Simulation summary

* Co₂Ni₃Si₁₀ in I4/mmm, tetragonal, -2.25% biaxial strain parallel to (001): GGA-PBEsol volume per atom 12.4 Å³/atom
* Al4Sb3As in P-43m: PET-OMAD-S (machine-learned potential) volume per atom 27.5 Å³/atom
* LaNbO₄ in P-4m2, tetragonal: r²SCAN volume per atom 12.6 Å³/atom [measured: LaNbO4 (C2/c): volume 13.95 Å³/atom (diffraction)]
* Ge₃Si₂Sn in P3m1, trigonal, under 1 GPa: GGA-PBE volume per atom 24.2 Å³/atom
* ordered Na₀.₅Li₀.₅S in P3m1, trigonal, +1.5% biaxial strain parallel to (0001): GGA-PBEsol volume per atom 19.5 Å³/atom
* NNb₂Si in P4/mmm, tetragonal: PET-OMAD-S (machine-learned potential) volume per atom 13.7 Å³/atom
* CuGa₂InO₄ in P-6m2, hexagonal, -1.6% biaxial strain parallel to (10-10): GGA-PBE volume per atom 12.2 Å³/atom
* HfO₆Pb₂Ru in Fm-3m, cubic: MACE-MPA-0 (machine-learned potential) volume per atom 13.6 Å³/atom
* hcp Ru, +0.75% biaxial strain parallel to (10-10): r²SCAN volume per atom 13.7 Å³/atom [measured: unstrained Ru (P63/mmc): volume 13.57 Å³/atom (diffraction)]
* NbO₆SnSr₂ in P4/mmm, tetragonal: GGA-PBEsol volume per atom 13.4 Å³/atom
* ordered W₀.₇₅Mo₀.₂₅O₃ in P4mm, tetragonal, under 4 GPa: GGA-PBEsol volume per atom 13.6 Å³/atom
* HfTi3C2N2 in Pmm2: PET-OMat-S (machine-learned potential) volume per atom 10.5 Å³/atom
* zinc-blende CdTe in F-43m, at 4 GPa: GGA-PBE volume per atom 32.8 Å³/atom [measured: CdTe (F-43m) at ambient pressure: volume 34.01 Å³/atom (diffraction)]
* I₂MoP₂V in P-6m2, hexagonal: rev-vdW-DF2 volume per atom 23.8 Å³/atom
* HgMg₅O₆ in Cmmm, orthorhombic: MACE-MPA-0 (machine-learned potential) volume per atom 10.7 Å³/atom
* Au in Fm-3m, cubic: r2SCAN+rVV10 volume per atom 17.4 Å³/atom [measured: volume 16.96 Å³/atom (diffraction)]
* wurtzite BP in P6₃mc, hexagonal, under 10 GPa: WC volume per atom 11.2 Å³/atom [measured: BP (F-43m) at ambient pressure: volume 11.68 Å³/atom (diffraction)]
* NbO₇Y₃ in Cmmm, orthorhombic, under 20 GPa: r²SCAN volume per atom 12.1 Å³/atom
* ordered InTe₀.₂₅Se₀.₂₅S₀.₅ in R3m, rhombohedral: SevenNet-0+D3(BJ) (machine-learned potential) volume per atom 28.6 Å³/atom
* CuMnSb in I-4m2, tetragonal, +1% biaxial strain parallel to (001): MACE-MPA-0 (machine-learned potential) volume per atom 19.2 Å³/atom
* ScN in P63/mmc: GGA-PBE volume per atom 11.9 Å³/atom [measured: ScN (Fm-3m): volume 11.46 Å³/atom (diffraction)]
* ordered Sn₀.₅Si₀.₅O₂ in F-43m, cubic: GGA-PBE volume per atom 22.8 Å³/atom
* InGa2AlO6 in R3: MACE-MPA-0 (machine-learned potential) volume per atom 10.4 Å³/atom
* Al₇Co₂Ni₅ in P2/m, monoclinic, +1.2% biaxial strain parallel to (010): MACE-MPA-0 (machine-learned potential) volume per atom 12.0 Å³/atom
* WMo5N6 in C2/m: PET-OMAD-S (machine-learned potential) volume per atom 9.8 Å³/atom
* AlFeLa₂O₆ in P4/mmm, tetragonal, under 5 GPa: GGA-PBE volume per atom 11.0 Å³/atom
* In2AlAsSb2 in I-4m2: WC volume per atom 30.4 Å³/atom
* AlLuO₃ in P3m1, trigonal: GGA-PBEsol volume per atom 11.7 Å³/atom
* InB2P3 in Imm2: GGA-PBEsol volume per atom 15.1 Å³/atom
* As₂AuGaZn in P2/m, monoclinic: PET-MAD-S 1.6 (machine-learned potential) (remark: doubtful: it relaxed to a cell whose proportions differ from the given one's by over 8%) volume per atom 20.3 Å³/atom
* ZrGeO4 in P21: LDA volume per atom 10.3 Å³/atom [measured: ZrGeO4 (I41/a): volume 10.41 Å³/atom (diffraction)]
* C₆Si₅Ta in P3m1, trigonal: r²SCAN volume per atom 11.0 Å³/atom